DFT results

When ilmenite-type ZnSiO3 is calculated with MS1, the computed Eg (direct) is 4.510 eV.

When SnGe5Pb2 [R3m] is calculated with PET-MAD-S 1.6 (machine-learned potential) (remark: without LO-TO splitting), the highest-frequency Γ mode without LO–TO splitting is 272 1/cm.

We ran LDA on SrMg5Bi4 [P-3m1] and found that its atomic volume is 28 Å3/atom.

We ran HSE06 on NaZnCl3 [R-3] and found that its min. optical phonon freq. at Γ (imag. as negative) is 68.12 1/cm.

We ran MS-PBEl on ZnLiSbO4 [I-4] (remark: doubtful) and found that its hole effective mass (harmonic mean over directions) is 4.959 mₑ.

When Sc6ZnGeN8 [P-42m] is calculated with vdW-DF2, the computed Eg (direct) is 1.603 eV.

We ran PET-OMat-S (machine-learned potential) on PbPtF6 [R-3] (on the lattice of NiPbF6) (remark: without LO-TO splitting) and found that its highest-frequency Γ mode without LO–TO splitting is 583 1/cm.

When AlSc6N7 [Immm] (+1.6% biaxial strain in the (001) plane) is calculated with HSE06, the atomic volume is 11 Å3/atom.

We ran r2SCAN on Sr3GaO [Pm-3m] and found that its atomic volume is 27 Å3/atom.

When V2ScYO8 [I-4] is calculated with r2SCAN, the computed Eg (direct) is 2.936 eV.

We ran r2SCAN on rock-salt ZnTe [Fm-3m] and found that its volumetric mass density is 6.819 g/cm^3, its avg. NN distance rNN is 2.864 Å, its a is 5.728 Å and its average distance from the Zn site to its 6 nearest neighbors is 2.864 Å. As measured, ZnTe (zincblende, F-43m) has a density of 5.7 g/cm³.

We ran optB88-vdW on SnCoFeMn [Pmmm] and found that its net magnetic moment μ is 1.5 μB per atom. Experimentally, SnCoFeMn (F-43m) has a saturation moment per atom of 1.025 μB (5 K, SQUID-VSM magnetometry).

We ran SevenNet-l3i5 (machine-learned potential) on SrCaNb2N2O4 [I4mm] and found that its enthalpy of formation is -2.2 eV atom⁻¹.

When Ag2CaSe2 [I4/mmm] is calculated with HSE12s, the computed Eg (direct) is 1.350 eV and the median ħω of optical transitions is 4.257 eV.

We ran HSE06 on SnIn2Cu3Au3Pd3 [P-1] and found that its density of electronic states g(E) within roughly 0.4 eV on either side of the Fermi level is 0.303 states/eV per atom and its ΔE_mix vs. Pmmm PdAuCuIn and Pmmm PdAuCuSn is 0.396 meV/atom.

We ran HSEsol on Sn3VO8 [Immm] (remark: doubtful) and found that its hole effective mass (harmonic mean over directions) is 2.432 mₑ.

When Ag2SnGeBr6 [R3] is calculated with MACE-MPA-0+D3(BJ) (machine-learned potential), the enthalpy of formation is -0.8 eV atom⁻¹.

We ran vdW-DF2 on Pt8La2CaSr [C2/m] and found that its density of electronic states g(E) within roughly 0.4 eV on either side of the Fermi level is 0.605 states/eV per atom and its ΔE_mix vs. Immm CaLaPt4 and Immm SrLaPt4 is 3.193 meV/atom.

We ran PBEsol on GdOF [P4/nmm] and found that its maximum site-projected spin moment is 6.864 Bohr magnetons.

When AgAuCaSr [F-43m] is calculated with HSE06, the density of electronic states g(E) within roughly 0.2 eV on either side of the Fermi level is 0.690 states/eV per atom, the Fermi velocity averaged over the Fermi surface is 6.430 10⁵ m/s, the isotropic shear modulus μ (Hill approximation) is 14.50 GPa, the isotropic Young's modulus in the Voigt–Reuss–Hill (VRH) scheme is 38.32 GPa, the stiffness matrix element C11 is 57.07 GPa and the stiffness matrix element C12 is 25.15 GPa.

We ran r2SCAN on WScBe2S3O3 [P1] and found that its enthalpy of formation is -1.8 eV atom⁻¹.

We ran SCAN+rVV10 on InAl3P4 [P-4m2] (at 0.5 GPa) and found that its atomic volume is 21 Å3/atom.

When In3AlGeO8 [Cm] (on the lattice of AlGa3GeO8) is calculated with DD-r2SCANH, the computed Eg (direct) is 5.048 eV.

When Cu3Zr [P63/mmc] is calculated with optB86b-vdW, the enthalpy of formation is -0.1 eV atom⁻¹.

We ran PET-MAD-S 1.6 (machine-learned potential) on YZrCu2Ge2 [P-6m2] and found that its stiffness matrix element C44 is 64.86 GPa, its polycrystalline Poisson's ratio ν (Hill average) is 0.279, its longitudinal sound speed in the polycrystalline material is 5.244 km s⁻¹, its transverse sound velocity vt of the polycrystalline aggregate is 2.902 km s⁻¹ and its θD^el is 367.7 K.

We ran HISS on Al2In2P3Sb [R3m] (+2% biaxial strain in the (11-20) plane) (remark: without LO-TO splitting) and found that its highest-frequency Γ mode without LO–TO splitting is 437 1/cm.

When TiAs2O6H2 [P-3] is calculated with rVV10, the hole effective mass (harmonic mean over directions) is 1.024 mₑ, the isotropic shear modulus μ (Hill approximation) is 32.85 GPa, the isotropic Young's modulus in the Voigt–Reuss–Hill (VRH) scheme is 76.66 GPa, the stiffness matrix element C11 is 111.6 GPa and the stiffness matrix element C12 is 1.79 GPa.

We ran PBEsol on AlBP2 [P-4m2] (at 4 GPa) and found that its computed Eg (direct) is 0.519 eV.

When SnBaTe2 [R-3m] is calculated with r2SCAN (remark: without LO-TO splitting), the highest-frequency Γ mode without LO–TO splitting is 115 1/cm.

We ran r2SCAN-L on antiperovskite ZnNi3C (-0.8% biaxial strain in the (001) plane) and found that its density of electronic states g(E) within roughly 0.2 eV on either side of the Fermi level is 0.946 states/eV per atom, its energy difference ΔE with respect to the unstrained lattice is 1.817 meV/atom and its direction-averaged in-plane stress σip (positive for tension) is -3.175 GPa.

When Tl2NaRbBrCl3 [Pm] is calculated with r2SCAN, the static dielectric constant κ is 11.

When TiAgAl2 [Fm-3m] is calculated with PBEsol, the atomic volume is 16 Å3/atom.